C4A3 in #217
functional: HSEsol
volume per atom: 14.5 Å3/atom
experimental value: volume = 15.12 Å³/atom (diffraction)

TiP-type HfP in P63/mmc
functional: r²SCAN
volume per atom: 18.0 Å3/atom

MgMnTi₂O₆ in #146
functional: HSE
volume per atom: 10.5 Å3/atom

Hf₆MnRu₅ in #71
functional: r²SCAN
volume per atom: 16.6 Å3/atom

BiOSe in #139
functional: r²SCAN+rVV10
volume per atom: 20.4 Å3/atom

Ta₂Ge in #62
functional: r²SCAN
volume per atom: 16.9 Å3/atom

Zr₃Ti₂Ga₃ in #193
functional: r²SCAN
volume per atom: 18.7 Å3/atom
experimental value: volume = 18.94 Å³/atom (diffraction)

GeVTe₆ in #12
functional: r²SCAN+rVV10
volume per atom: 29.6 Å3/atom

Li₃Pd₅ in #65
functional: r²SCAN
volume per atom: 14.0 Å3/atom

Ru₅Si₃ in #55
functional: GGA-PBEsol
volume per atom: 12.8 Å3/atom

SnSiO₃ in #13
functional: r²SCAN0
volume per atom: 14.7 Å3/atom

KTaWO₆ in #46
functional: r²SCAN+rVV10
volume per atom: 15.5 Å3/atom

paramontroseite vanadium(IV) oxide
functional: HSE
volume per atom: 10.7 Å3/atom
experimental value: volume = 11.21 Å³/atom (diffraction)

ABW-type RbAlSiO₄
functional: r²SCAN
volume per atom: 15.3 Å3/atom

TiZn8Ge3Si4P16 in I-4
functional: r²SCANh
volume per atom: 19.5 Å3/atom

NaAlP₂S₆ in #43
functional: r²SCAN
volume per atom: 23.5 Å3/atom